First-principles data

Cd₇Ag (space group Fm-3m) by PET-OMat-S (machine-learned potential) -> Voigt–Reuss–Hill shear modulus 2.86 GPa, VRH Young's modulus 8.42 GPa, C11 60.70 GPa, C12 40.08 GPa, C44 0.73 GPa, highest Γ-point phonon frequency of the simulation cell 123.4 cm⁻¹
Na3Ag2F5 (space group Immm) by SevenNet-0 (machine-learned potential) -> Voigt–Reuss–Hill shear modulus 14.76 GPa, VRH Young's modulus 39.75 GPa
In₃Al₂GaN₆ (space group Cm) by PET-OMAD-S (machine-learned potential) -> Voigt–Reuss–Hill shear modulus 70.32 GPa, VRH Young's modulus 183.2 GPa, highest Γ-point phonon frequency of the simulation cell 701.2 cm⁻¹, energy relative to the composition-weighted average of InGaN₂ and InAlN₂ in their R3m forms -1.685 meV per atom
zirconium(IV) nitride (Zr₃N₄) (space group I-43d) by PET-OMat-S (machine-learned potential) -> Voigt–Reuss–Hill shear modulus 22.11 GPa, VRH Young's modulus 62.39 GPa, C11 127.5 GPa, C12 110.7 GPa, C44 41.23 GPa, isotropic Poisson ratio (VRH) 0.411 [measured: Zr3N4 (Pnma): Young's modulus 171.5 GPa (film, mean of five paired hardness and modulus readings)]
TaNb₄N₅ (space group Amm2) by PET-OMat-S (machine-learned potential) -> Voigt–Reuss–Hill shear modulus 213.5 GPa, VRH Young's modulus 524.4 GPa, isotropic Poisson ratio (VRH) 0.228
L12 Ag₃Au (space group Pm-3m) by PET-OMAD-S (machine-learned potential) -> Voigt–Reuss–Hill shear modulus 41.59 GPa, VRH Young's modulus 112.1 GPa, mixing energy relative to Ag and Au in the Fm-3m structure -40.57 meV per atom
Zr2SiGe (space group Pmn21) by PET-MAD-S 1.6 (machine-learned potential) -> Voigt–Reuss–Hill shear modulus 76.98 GPa, VRH Young's modulus 190.8 GPa
Si₇Ge (space group P-43m) by GGA-PBE -> Voigt–Reuss–Hill shear modulus 61.00 GPa, VRH Young's modulus 147.8 GPa, mixing energy relative to Ge and Si in the Fd-3m structure 7.438 meV per atom, isotropic Poisson ratio (VRH) 0.211, hardness (Vickers, empirical estimate) 9.212 GPa, polycrystalline P-wave velocity 7.874 km/s
TiSn₃S₄Se₄ (space group C2/m) by PET-OMAD-S (machine-learned potential) -> Voigt–Reuss–Hill shear modulus 22.51 GPa, VRH Young's modulus 55.92 GPa, highest Γ-point phonon frequency of the simulation cell 320.3 cm⁻¹, isotropic Poisson ratio (VRH) 0.242, polycrystalline P-wave velocity 3.654 km/s, transverse wave speed c_T in a polycrystalline solid 2.131 km/s
Al₄PN₃ (space group P-43m) by GGA-PBEsol -> Voigt–Reuss–Hill shear modulus 82.90 GPa, VRH Young's modulus 211.1 GPa, highest Γ-point phonon frequency of the simulation cell 565.6 cm⁻¹, energy relative to the composition-weighted average of AlN and AlP in their F-43m forms 267.8 meV per atom, isotropic Poisson ratio (VRH) 0.273, hardness (Vickers, empirical estimate) 12.52 GPa
rock salt lead(II) telluride by GGA-PBEsol -> Voigt–Reuss–Hill shear modulus 26.52 GPa, VRH Young's modulus 66.51 GPa, C11 127.3 GPa, C12 3.88 GPa, C44 13.83 GPa, isotropic Poisson ratio (VRH) 0.254 [measured: shear modulus 22 GPa (cubic, polycrystal, 293 K), Young's modulus 58 GPa, C11 108 GPa (NaCl structure, single crystal, 298 K, ultrasonic), C12 7.7 GPa (altaite, 298 K), C44 13 GPa (altaite, 298 K), Poisson's ratio 0.27 (cubic, polycrystal, 293 K)]
Mg₂SnSiN₄ (space group P2₁) by GGA-PBEsol -> Voigt–Reuss–Hill shear modulus 77.81 GPa, VRH Young's modulus 198.5 GPa, highest Γ-point phonon frequency of the simulation cell 855.5 cm⁻¹, isotropic Poisson ratio (VRH) 0.275, polycrystalline P-wave velocity 7.645 km/s, transverse wave speed c_T in a polycrystalline solid 4.256 km/s
MgZnSe₂ (space group P3m1) by PET-OMAD-S (machine-learned potential) -> Voigt–Reuss–Hill shear modulus 17.71 GPa, VRH Young's modulus 47.81 GPa, C11 78.49 GPa, C12 43.62 GPa, C13 35.54 GPa, C33 92.76 GPa
Ni₆AsP₂ (space group P-6) by MACE-MPA-0 (machine-learned potential) -> Voigt–Reuss–Hill shear modulus 41.96 GPa, VRH Young's modulus 116.5 GPa, highest Γ-point phonon frequency of the simulation cell 390.6 cm⁻¹, energy relative to the composition-weighted average of Ni₂P and Ni₂As in their P-62m forms -18.27 meV per atom, isotropic Poisson ratio (VRH) 0.389, polycrystalline P-wave velocity 5.429 km/s
MgCdSn2O6 (space group R3) by SevenNet-0 (machine-learned potential) -> Voigt–Reuss–Hill shear modulus 55.20 GPa, VRH Young's modulus 146.2 GPa, highest Γ-point phonon frequency of the simulation cell 599.4 cm⁻¹, energy relative to the composition-weighted average of MgSnO₃ and CdSnO₃ in their R32 forms -1.356 meV per atom, isotropic Poisson ratio (VRH) 0.324, polycrystalline P-wave velocity 5.831 km/s
Zn₄CdSSe₂Te₂ (space group Cm) by Stillinger-Weber (force field) -> Voigt–Reuss–Hill shear modulus 32.29 GPa, VRH Young's modulus 84.35 GPa, highest Γ-point phonon frequency of the simulation cell 420.7 cm⁻¹, energy relative to the composition-weighted average of Zn₅SSe₂Te₂ and Cd₅SSe₂Te₂ in their Cm forms -5.988 meV per atom, isotropic Poisson ratio (VRH) 0.306, polycrystalline P-wave velocity 4.644 km/s
PtCoOSe (space group R3m) by CHGNet 0.3.0 (machine-learned potential) -> Voigt–Reuss–Hill shear modulus 14.22 GPa, VRH Young's modulus 40.73 GPa, C11 94.95 GPa, C12 76.82 GPa, C13 97.53 GPa, C33 295.6 GPa
CoCu (space group P-3m1) by EAM (force field) -> Voigt–Reuss–Hill shear modulus 56.61 GPa, VRH Young's modulus 150.3 GPa, C11 250.7 GPa, C12 108.8 GPa, C13 83.03 GPa, C33 253.2 GPa
YSc₄N₅ (space group C2/m) by PET-OMat-S (machine-learned potential) -> Voigt–Reuss–Hill shear modulus 139.1 GPa, VRH Young's modulus 332.4 GPa
Mg₃ZnSe₄ (space group Pm-3m) by PBE+D3 -> Voigt–Reuss–Hill shear modulus 46.16 GPa, VRH Young's modulus 112.6 GPa, C11 129.4 GPa, C12 35.77 GPa, C44 45.72 GPa
ilmenite-type LN by PW91 -> Voigt–Reuss–Hill shear modulus 39.66 GPa, VRH Young's modulus 102.6 GPa, C11 208.6 GPa, C12 94.20 GPa, C13 18.32 GPa, C33 121.0 GPa [measured: LiNbO3 (R3c): shear modulus 68 GPa, Young's modulus 170 GPa]
TaNbAsP (space group Cm) by PET-OMat-S (machine-learned potential) -> Voigt–Reuss–Hill shear modulus 100.4 GPa, VRH Young's modulus 254.1 GPa, highest Γ-point phonon frequency of the simulation cell 378.8 cm⁻¹, energy relative to the composition-weighted average of TaNbP₂ and TaNbAs₂ in their Cm forms 8.351 meV per atom, isotropic Poisson ratio (VRH) 0.266, polycrystalline P-wave velocity 5.803 km/s
chalcopyrite zinc silicon arsenide (space group I-42d) by r²SCAN -> Voigt–Reuss–Hill shear modulus 48.60 GPa, VRH Young's modulus 120.4 GPa, C11 122.4 GPa, C12 52.03 GPa, C13 55.76 GPa, C33 119.2 GPa
WGeSi (space group I4mm) by SevenNet-l3i5 (machine-learned potential) -> Voigt–Reuss–Hill shear modulus 94.18 GPa, VRH Young's modulus 246.7 GPa, C11 300.9 GPa, C12 235.1 GPa, C13 94.50 GPa, C33 494.8 GPa